MnKO₄ (I-42m) by PBE => volume per atom 19.2 Å3/atom; vs observed: MnKO4 (Pnma): volume = 16.20 Å³/atom (diffraction)
MnCrP₈ (P1) by r²SCAN+rVV10 => maximum local magnetic moment 1.15 μ_B, J_s 0.08 T, abs((N_↑ − N_↓)/(N_↑ + N_↓)) at E_F 100 %, FM stabilisation energy against the most favourable competing order 19.3 meV per magnetic atom